DFT results

## Ga4N3P (P3m1), Si substituting for P, 1 in 4
PBE results
lattice constant a: 3.347 Å
lattice constant c: 11.36 Å
mean distance from the doped site to its 4 nearest neighbours: 2.323 Å
change in volume per atom: -0.053 %

## cubic antiperovskite Na3OCl
r2SCAN results
lattice constant a: 4.458 Å
experiment: a = 4.492 Å (295 K, powder X-ray diffraction)

## α-Pt2Si
PBE results
lattice constant a: 3.968 Å
lattice constant c: 6.018 Å
density: 14.66 g/cm³
mean distance to the nearest neighbour: 2.490 Å
shortest distance between two atoms: 2.490 Å
experiment: a = 3.933, c = 5.91 Å (tetragonal), density = 15.196 g/cm³ (α, ZrH2 type, at 34 at.% Si, X-ray density)

## Hf2CSn MAX phase (P63/mmc), B substituting for C, 1 in 8
r2SCAN results
lattice constant a: 3.343 Å
lattice constant c: 14.42 Å
mean distance from the doped site to its 6 nearest neighbours: 2.308 Å
change in volume per atom: 0.952 %

## chalcopyrite AgGaSe2 (I-42d), Hg substituting for Ga, 1 in 8
PBEsol results
lattice constant a: 5.894 Å
lattice constant c: 11.34 Å
mean distance from the doped site to its 4 nearest neighbours: 2.625 Å
change in volume per atom: 1.319 %

## orthorhombic CdHgSSe (Pmm2, orthorhombic)
PBEsol results
lattice constant a: 4.227 Å
lattice constant b: 4.234 Å
lattice constant c: 5.969 Å

## wurtzite InN (P63mc)
PBE results
lattice constant a: 3.583 Å
lattice constant c: 5.791 Å
density: 6.647 g/cm³
mean distance to the nearest neighbour: 2.184 Å
shortest distance between two atoms: 2.184 Å
experiment: a = 3.54, c = 5.705 Å (hexagonal), density = 6.88 g/cm³ (wurtzite, 300 K)

## tetragonal Al3PAs2 (I-4m2, tetragonal), aluminum-site beryllium (next to 4 As), 1 in 15
r2SCAN results
lattice constant a: 3.946 Å
lattice constant c: 16.70 Å
mean distance from the doped site to its 4 nearest neighbours: 2.284 Å
change in volume per atom: -1.652 %

## SrCaF4 (R-3m), under -1.5% of biaxial strain in the (0001) plane ({111} on the underlying cubic axes)
PBEsol results
lattice constant a: 3.901 Å
lattice constant c: 19.54 Å

## orthorhombic TiVSi4 (Amm2, orthorhombic), vanadium-site tungsten, 1 in 6
PBE results
lattice constant a: 3.574 Å
lattice constant b: 3.486 Å
lattice constant c: 13.31 Å
mean distance from the doped site to its 10 nearest neighbours: 2.655 Å
change in volume per atom: 0.718 %

## CrCTe (Pmn21)
PBE results
lattice constant a: 3.392 Å
lattice constant b: 4.740 Å
lattice constant c: 5.795 Å

## hexagonal SnMoS4 (P-6m2, hexagonal), tin-site copper, 1 in 4
PBE+D3(BJ) results
lattice constant a: 3.315 Å
lattice constant c: 11.80 Å
mean distance from the doped site to its 6 nearest neighbours: 2.426 Å
change in volume per atom: -3.573 %